Simulation summary

compound & symmetry & case & functional & remark & calculated VBM–CBM gap [eV] & observed \\
\hline
monoclinic CuTe$_{2}$Br & P2$_{1}$/c & - & HSE06 hybrid DFT & - & 1.29 & optical gap = 1.2 eV (single crystal, 298 K, spectral reflectance) \\
orthorhombic SnCuZr & Pnma & - & r2SCAN meta-GGA & - & 0.00 & - \\
orthorhombic NiAsP & Pmn2$_{1}$ & - & r2SCAN meta-GGA & - & 0.00 & - \\
monoclinic LiSi$_{2}$BO$_{6}$ & C2 & - & DD-r2SCANH & - & 10.35 & - \\
rhombohedral Be$_{4}$TeSe$_{3}$ & R3m & start: r²SCAN & GW (G₀W₀@r2SCAN) & - & 3.19 & - \\
monoclinic ZnCu$_{2}$GeO$_{4}$ & Pc & - & HSE06 hybrid DFT & - & 1.16 & - \\
orthorhombic Mo$_{2}$LaAs$_{2}$ & Immm & - & r2SCAN meta-GGA & - & 0.00 & - \\
chalcopyrite CuAlS2 & I-42d & - & DD-RSH-CAM with spin-orbit coupling & - & 3.94 & band gap = 3.5 eV (chalcopyrite) \\
orthorhombic PtY$_{2}$La & Pnma & - & r2SCAN meta-GGA & - & 0.00 & - \\
chalcopyrite CuGaTe2 & I-42d & - & r2SCAN+rVV10 & - & 0.78 & band gap = 1.24 eV (300 K, p-type) \\
CsDy(SO4)2 & P-3m1 & - & HSE06 hybrid DFT & 4f levels left out & 7.34 & - \\
chalcopyrite magnesium germanium diarsenide & - & - & r2SCAN meta-GGA & - & 1.22 & - \\
ilmenite-type MgNaCl$_{3}$ & - & - & HSE06 hybrid DFT & - & 6.81 & - \\
orthorhombic NaLiB$_{4}$O$_{7}$ (sodium lithium tetraborate) & Fdd2 & - & r2SCAN meta-GGA & - & 6.68 & - \\
orthorhombic TaTlS$_{3}$ & Pnma & - & HSE06 hybrid DFT & - & 1.10 & optical gap = 0.78 eV (at an unstated temperature) \\
tetragonal Bi$_{2}$ZnTiO$_{6}$ (bismuth zinc titanate) & I4mm & - & r2SCAN+rVV10 & - & 1.96 & - \\
trigonal LiAsTeO$_{6}$ & P312 & - & HSE06 hybrid DFT & - & 4.73 & - \\
Rb2PdBr4 & I4/mmm & - & HSE06 hybrid DFT & - & 2.75 & - \\
Ba2RuH6 & Fm-3m & - & HSE06 hybrid DFT & - & 3.20 & - \\
rhombohedral antimony(III) iodide & - & - & HSE06 hybrid DFT & - & 2.64 & band gap = 2.1 eV (single crystal, 295 K, optical absorption) \\